First-principles data

Pb3ZrTi2O9 in Pm, biaxially strained by +3% in the (010) plane | LDA | calculated smallest direct gap: 2.271 eV
In2AsBi in P-4m2 | vdW-DF | lowest optical phonon at the zone centre (negative if imaginary): 21.22 cm⁻¹
anti-Ruddlesden-Popper Sr4P2O in I4/mmm | GGA-PBE | lattice constant a: 4.824 Å | lattice constant c: 16.03 Å | density: 3.813 g/cm³ | mean distance to the nearest neighbour: 2.705 Å | shortest distance from P to its first shell of neighbours: 3.029 Å | longest distance from P to its first shell of neighbours: 3.473 Å [experiment: a = 4.794 Å]
ScSnSbS4, two-dimensional crystal | HSEsol | calculated smallest direct gap: 1.330 eV
Bi3SbTe6, two-dimensional crystal | HSE06@PBE | electron affinity: 4.11 eV
Ga2AlBAs4 in P3m1, uniaxial strain ∥ [1-100]: -3% | GGA-PBEsol (remark: without LO-TO splitting) | top optical phonon: 602 cm⁻¹
manganese diboride (MnB2) in P6/mmm, -3.6% biaxial strain in (11-20), no Poisson relaxation | GGA-PBE (remark: not the ground state) | mean distance to the nearest neighbour: 1.842 Å | shortest distance from Mn to its first shell of neighbours: 2.175 Å | longest distance from Mn to its first shell of neighbours: 2.219 Å
ordered Sc0.25In0.75N in Pm-3m, -4.5% biaxial strain in (001), no Poisson relaxation | SCAN | calculated band gap: 1.07 eV